formula  space group  system  theory  remark  magnetization M [Bohr magnetons per atom]  measured
tetragonal VTaSe$_5$  I4mm  -  revPBE  -  0.12  -
orthorhombic Co$_3$Fe  Cmmm  +2.4% biaxial strain in the (001) plane  PBEsol  -  1.88  -
tetragonal AlMnLa$_2$O$_6$  P4/mmm  at 8 GPa  vdW-DF-cx  doubtful  0.34  -
rhombohedral Fe$_2$Mn$_3$NaO$_8$  R3m  -  PBE+U  -  0.86  -
cubic ReMgSrBaO$_6$  F$\bar{4}$3m  -1.5% uniaxial strain along [001]  PW91  -  0.10  -
rhombohedral Ni$_3$Cr  R$\bar{3}$m  -  BLYP  doubtful  0.20  -
KBiRu2O6  Imm2  -  r2SCAN  -  0.40  -
orthorhombic CoCsNO$_4$  Pna2$_1$  -  PBE+U  -  0.00  -
orthorhombic ZnEuSiSe$_4$  Ama2  +1% biaxial strain in the (010) plane, other dimensions held  LDA  -  1.00  -
tetragonal Ni$_3$Co$_4$Fe$_7$  P4/mmm  -2.25% uniaxial strain along [001]  PBEsol  -  1.97  -
γ′-AlNi$_3$  Pm$\bar{3}$m  at 16 GPa  PBEsol  -  0.15  AlNi3 (L12, Pm-3m) at ambient pressure: saturation moment per atom 0.0575 μB
D022 Mn3Ga  I4/mmm  -  revPBE  -  0.40  saturation moment per atom 0.25 μB (tetragonal D0_22, approximate value)
cubic CrInF$_4$  P$\bar{4}$3m  on the lattice of InTiF4  LDA+U  -  0.50  -
trigonal MnLi$_2$N$_2$  P$\bar{3}$m1  -0.75% uniaxial strain along [1-100]  HSE06  -  0.60  -
antiperovskite GaMn$_3$C  -  spins alternating (111) planes  AM05  -  0.00  GaMn3C (Pm-3m): saturation moment per atom 0.6622 μB (powder, in a saturating field, 4.2 K, high-field magnetisation)
rhombohedral Mn$_4$SiGe$_3$  R3  -3% biaxial strain in the (11-20) plane  PBE  doubtful: the run may have ended in a false, metastable or unconverged electronic or spin state  0.53  -
TaRuCoPt  P4mm  -  PBE  doubtful  0.04  -
VNb2TaO8  P2/m  -1.5% biaxial strain in the (100) plane  LDA  -  0.19  -
hexagonal In$_3$Co$_4$Au  P$\bar{6}$m2  -  r2SCAN  -  0.96  -
trigonal CoRuBa$_2$O$_6$  P3m1  -  r2SCAN  -  0.56  -
monoclinic NbV$_2$RuO$_8$  Cm  +2.25% uniaxial strain along [001]  PBE  -  0.09  -
tetragonal RuSrO$_3$  I4/mcm  -1.5% biaxial strain in the (001) plane  PBEsol  -  0.31  unstrained RuSrO3 (orthorhombic): saturation moment per atom 0.28 μB (low temperature)
Ba3SrRu2O9  P-3m1  -  PBEsol  doubtful  0.05  -
trigonal Co$_2$Ir  P$\bar{3}$m1  +1.2% uniaxial strain along [0001]  PBEsol  not the ground state  1.13  -
RuFe5Pt2  Cmmm  -  r2SCAN  -  2.10  -
L12 NiFe$_3$  -  at 3 GPa  PBEsol  -  2.10  -
tetragonal Ni$_5$PtFe$_2$Mn$_2$  P4mm  +1% uniaxial strain along [001]  PBEsol  -  1.59  -
cubic CoNaCs$_2$F$_6$  Fm$\bar{3}$m  -  TPSS  -  0.40  -
ReSSe  Imm2  -  r2SCAN  -  0.13  -
rhombohedral SbFeO$_3$  R3c  +1.5% shear strain between [11-20] and [0001]  PBEsol  -  0.00  -
Co3O4  Fd-3m  -  WC  not the ground state  0.43  -
WMoCo6  P-6m2  at 10 GPa  SCAN  -  0.36  -